According to DFT-r2SCAN, tetragonal zinc oxide in I4cm, tetragonal (-4.5% biaxial strain in the (110) plane) has an out-of-plane strain ε_⊥ for the (110) orientation of 4.055 %. At the SevenNet-0 (machine-learned potential) level, cubic NbRu2Al in Fm-3m, cubic (+1.5% uniaxial strain along [111], other dimensions held) shows a lowest zone-center optical phonon frequency (negative if imaginary) of 46.92 1/cm. At the HSE06+BSE level, normal spinel magnesium aluminate (+0.8% uniaxial strain along [110]) shows a refractive index at 589 nm including excitonic effects of 1.777. When unstrained MgAl2O4 (spinel, Fd-3m) is measured, the refractive index is 1.718 (at 589 nm, red gem spinel). According to PBEsol+DMFT, hexagonal Ti4AgSiN2 in P-6m2, hexagonal has a largest long-lived d-shell local moment in the paramagnetic state of 0.103 μ_B, a maximum instantaneous local moment of a d shell of 1.563 μ_B and an effective mass enhancement of 1.171. According to BEEF-vdW, orthorhombic titanium aluminide in Cmcm, orthorhombic has a theoretical band gap of 0.00 eV. When TiAl (P4/mmm) is measured, the band gap is 0 eV (metallic, no gap). At the DFT-PBEsol level, rhombohedral Ra2AsI in R-3m, rhombohedral (-3% uniaxial strain along [11-20]) (remark: doubtful) shows an ε(0) of 13.7. At the PBEsol on HSE06 bands with spin–orbit coupling level, rhombohedral ordered Si0.5Ge0.5 in R-3m, rhombohedral (remark: doubtful) shows a Tr(μ_h)/3 at T = 300 K of 3622 cm²/(V s), a basal-plane hole mobility at 300 K of 4963 cm²/(V s), a μ_h,c (300 K) of 940.8 cm²/(V s), a mean in-plane hole mobility at 300 K (plane of strain) of 4963 cm²/(V s) and a μ_p normal to the strained plane at 300 K of 940.8 cm²/(V s). At the HISS+SOC level, trigonal TlCdRhCl6 in P312, trigonal shows a theoretical band gap of 3.87 eV.